DFT results

## FeAu2In [Pmmm], [100] axis strained by +3%, remaining dimensions unchanged
HSE03 results
net moment: 0.0 μB/atom

## Ca3SnF2 [Cmcm]
r2SCAN results
computed smallest direct gap: 1.280 eV

## Re2SSeTe2 [P3m1]
MN12-SX results
computed band gap: 0.0 eV

## RbLiRhF6 [P312]
HSE06 results
net moment: 0.1 μB/atom

## Zn3CdGa2N2O4 [P1], +0.75% uniaxial strain along [100]
r2SCAN results
longest distance from N to its first shell of neighbours: 2.178 Å
mean transverse strain: -0.212 %

## U2TlSe6 [Immm], +1.2% biaxial strain in the (001) plane
PBEsol results
lattice constant a: 3.951 Å
lattice constant b: 5.551 Å
lattice constant c: 21.18 Å
density: 8.252 g/cm³
mean distance to the nearest neighbour: 2.857 Å
shortest distance from U to its first shell of neighbours: 2.836 Å
observed: U2TlSe6 (Immm): a = 4.039, b = 5.552, c = 21.646 Å (single crystal, 100 K, single-crystal XRD, on the paper's own axes)

## HfCoSi [Pnma], +1.8% shear strain between [001] and [100]
PET-OMAD-S (machine-learned potential) results
energy relative to the unstrained cell: 1.465 meV/atom
shear stress: 1.865 GPa

## cadmium tellurate (CdTeO4) [Pmn2_1]
PBE0@PBE results
computed smallest direct gap: 3.554 eV

## FePt2Mn6 [C2/m]
HSE06 results
remark: not the ground state
density of states within about 0.2 eV of the Fermi level: 0.372 states/eV per atom
spin polarisation near the Fermi level: -33.17 %
largest spin moment on one atom: 4.242 μB

## PtAu [Cmmm]
PBEsol results
energy of formation: 0.1 eV/atom

## Cs2BiSbO4 [C2]
HSE06 results
mean electron mass: 0.92 m_e

## Sc4Bi2SeS [I-4m2]
r²SCAN+D3(BJ) results
volume: 23 Å³/atom